| crystal | space group | case | method | remark | result | experiment |
|---|---|---|---|---|---|---|
| L12 Pt3Ag | Pm-3m | Re substituting for Ag, 1 in 8 | r²SCAN | - | lattice constant a 3.960 Å; ⟨d_NN⟩ (dopant site, 12-fold coordination) 2.748 Å; change in cell volume per atom -0.556 % | - |
| Ni2HfSi2 | I4/mmm, no. 139 | substitutional Sn impurity at the Si site, 1 out of 10 | r²SCAN | - | lattice constant a 3.766 Å; lattice constant c 9.727 Å; ⟨d_NN⟩ (dopant site, 5-fold coordination) 2.457 Å; change in cell volume per atom 3.418 % | - |
| PdIrMg4Ge2 | P-6m2, no. 187 | - | r²SCAN | - | lattice constant a 4.325 Å; lattice constant c 8.640 Å | - |
| grattarolaite (Fe3PO7) | - | - | r²SCAN | not the ground state | lattice constant a 8.043 Å; lattice constant c 6.903 Å | a = 8.006, c = 6.863 Å (rhombohedral, hexagonal setting, 300 K, powder X-ray diffraction) |
| GaB5P6 | P1, no. 1 | substitutional Si impurity at the B site (site 3 of 5), 1 out of 10 | r²SCAN | - | lattice constant a 3.311 Å; unit cell dimension b 5.478 Å; lattice constant c 9.043 Å; ⟨d_NN⟩ (dopant site, 4-fold coordination) 2.208 Å; change in cell volume per atom 3.724 % | - |
| Mn2LaBSi2 | P4/mmm, no. 123 | substitutional Ga impurity at the Si site, 1 out of 8 | r²SCAN | - | lattice constant a 3.997 Å; lattice constant c 5.552 Å; ⟨d_NN⟩ (dopant site, 6-fold coordination) 2.601 Å; change in cell volume per atom 1.085 % | - |
| stannite Cu2HgSnSe4 | I-42m | Mg substituting for Sn, 1 in 4 | r²SCAN | - | lattice constant a 5.818 Å; lattice constant c 11.57 Å; ⟨d_NN⟩ (dopant site, 4-fold coordination) 2.547 Å; change in cell volume per atom -0.942 % | - |
| Al3InAu2 | P-4m2, no. 115 | substitutional Ge impurity at the In site, 1 out of 4 | r²SCAN | - | lattice constant a 4.320 Å; lattice constant c 6.155 Å; ⟨d_NN⟩ (dopant site, 10-fold coordination) 2.902 Å; change in cell volume per atom -1.448 % | - |
| NbNi3 | - | (0001) film, about 13 Å thick | PBEsol | - | lattice constant a 5.079 Å; average nearest-neighbor distance ⟨d_NN⟩ 2.504 Å; thickness d from the bottommost to the topmost atom 10.67 Å | - |
| CuSbTe | P2_13, no. 198 | substitutional I impurity at the Te site, 1 out of 8 | r²SCAN | - | lattice constant a 6.571 Å; ⟨d_NN⟩ (dopant site, 4-fold coordination) 2.903 Å; change in cell volume per atom 1.006 % | - |
| Cu7LaO12 | Im-3, no. 204 | substitutional Pt impurity at the Cu site (6-fold site), 1 out of 14 | r²SCAN | - | lattice constant a 7.333 Å; ⟨d_NN⟩ (dopant site, 6-fold coordination) 1.990 Å; change in cell volume per atom 1.799 % | - |
| L12 Ni3Mn | - | substitutional Be impurity at the Ni site, 1 out of 24 | PBEsol | - | lattice constant a 3.497 Å; ⟨d_NN⟩ (dopant site, 12-fold coordination) 2.451 Å; change in cell volume per atom -0.649 % | - |
| AlIn3AsSb3 | Pmm2, no. 25 | - | r²SCAN | - | lattice constant a 4.466 Å; unit cell dimension b 9.000 Å; lattice constant c 6.317 Å | - |
| Zr7P4 | P-1, no. 2 | substitutional As impurity at the P site (site 4 of 4), 1 out of 16 | r²SCAN | - | lattice constant a 3.633 Å; unit cell dimension b 8.143 Å; lattice constant c 14.84 Å; ⟨d_NN⟩ (dopant site, 8-fold coordination) 2.798 Å; change in cell volume per atom 0.439 % | - |
| GeSb4STe6 | P-3m1, no. 164 | substitutional Ti impurity at the Sb site (next to 6 Te), 1 out of 16 | r2SCAN+rVV10 | - | lattice constant a 4.206 Å; lattice constant c 23.73 Å; ⟨d_NN⟩ (dopant site, 6-fold coordination) 2.872 Å; change in cell volume per atom -0.488 % | - |
| α-Pa | - | substitutional Sc, 1 out of 32 | r²SCAN | - | lattice constant a 3.922 Å; lattice constant c 3.173 Å; ⟨d_NN⟩ (dopant site, 10-fold coordination) 3.210 Å; change in cell volume per atom -0.181 % | - |
| Al7Mg2Ca3 | - | slab model of the (100) surface, around 14 Å in thickness, indices relative to the ordered structure's axes | PBEsol | - | lattice constant a 5.672 Å; unit cell dimension b 9.665 Å; average nearest-neighbor distance ⟨d_NN⟩ 2.888 Å | - |
| CuWTi2 | P4/mmm, no. 123 | - | r²SCAN | - | lattice constant a 3.175 Å; lattice constant c 6.025 Å; density ρ 9.380 g cm⁻³; average nearest-neighbor distance ⟨d_NN⟩ 2.698 Å; minimum atomic pair distance r_min 2.692 Å | - |
| monoclinic As2Te3 | - | substitutional Be impurity at the Te site (site 2 of 3), 1 out of 18 | rVV10 | - | lattice constant a 14.55 Å; unit cell dimension b 4.058 Å; lattice constant c 10.34 Å; ⟨d_NN⟩ (dopant site, 5-fold coordination) 2.493 Å; change in cell volume per atom -0.767 % | - |
| ZnSc4N3 | P6_3/mmc, no. 194 | substitutional Fe impurity at the Zn site, 25% Fe substitution | r²SCAN | - | lattice constant a 3.181 Å; lattice constant c 24.65 Å; ⟨d_NN⟩ (dopant site, 12-fold coordination) 3.064 Å; change in cell volume per atom -0.571 % | - |
| GaIn7As4Sb4 | Pm, no. 6 | substitutional Ge impurity at the As site (site 1 of 4), 1 out of 8 | r²SCAN | - | lattice constant a 7.740 Å; unit cell dimension b 4.387 Å; lattice constant c 14.80 Å; ⟨d_NN⟩ (dopant site, 4-fold coordination) 2.570 Å; change in cell volume per atom -0.214 % | - |
| SrHgSn | Cmc21 | - | PBEsol | - | lattice constant a 4.918 Å; unit cell dimension b 8.517 Å; lattice constant c 8.004 Å | - |
| L12 Cu3Au | Pm-3m, no. 221 | substitutional Si impurity at the Cu site, 1 out of 24 | r²SCAN | - | lattice constant a 3.738 Å; ⟨d_NN⟩ (dopant site, 12-fold coordination) 2.639 Å; change in cell volume per atom 0.127 % | - |
| TiAl | P3m1 | Hf substituting for Ti (site 1 of 5), 1 in 20 | r²SCAN | - | lattice constant a 2.923 Å; lattice constant c 22.63 Å; ⟨d_NN⟩ (dopant site, 12-fold coordination) 2.908 Å; change in cell volume per atom 0.829 % | - |
| InGa3As3Sb | Cm, no. 8 | - | r²SCAN | - | lattice constant a 7.219 Å; unit cell dimension b 4.174 Å; lattice constant c 13.86 Å; density ρ 5.415 g cm⁻³; average nearest-neighbor distance ⟨d_NN⟩ 2.489 Å; avg. distance from In to its 4 NNs 2.653 Å | - |
| Ti6NO | R-3, no. 148 | - | r²SCAN | - | lattice constant a 5.124 Å; lattice constant c 14.44 Å | - |
| ZnCd3Se2Te2 | R3m, no. 160 | substitutional S impurity at the Se site (site 1 of 2), 1 out of 8 | r²SCAN | - | lattice constant a 4.396 Å; lattice constant c 43.14 Å; ⟨d_NN⟩ (dopant site, 4-fold coordination) 2.584 Å; change in cell volume per atom -0.774 % | - |
| cinnabar HgTe | - | - | r²SCAN | - | lattice constant a 4.683 Å; lattice constant c 10.41 Å | - |
| Al2TiO5 | Cmc21 | - | r²SCAN | - | lattice constant a 3.625 Å; unit cell dimension b 9.445 Å; lattice constant c 9.525 Å | - |
| β-HgS | F-43m, no. 216 | substitutional Pb impurity at the Hg site, 1 out of 16 | r²SCAN | - | lattice constant a 5.965 Å; ⟨d_NN⟩ (dopant site, 4-fold coordination) 2.810 Å; change in cell volume per atom 1.879 % | - |
| RhHfSi | - | slab model of the (100) surface, ca. 13 Å thick | PBEsol | - | lattice constant a 3.885 Å; unit cell dimension b 7.372 Å; average nearest-neighbor distance ⟨d_NN⟩ 2.488 Å; thickness d from the bottommost to the topmost atom 12.13 Å | - |
| catangasite (Ca3Ga3Si2TaO14) | - | - | r²SCAN | - | lattice constant a 8.105 Å; lattice constant c 4.978 Å | a = 8.098, c = 4.977 Å (single crystal, 100 K, single-crystal X-ray diffraction) |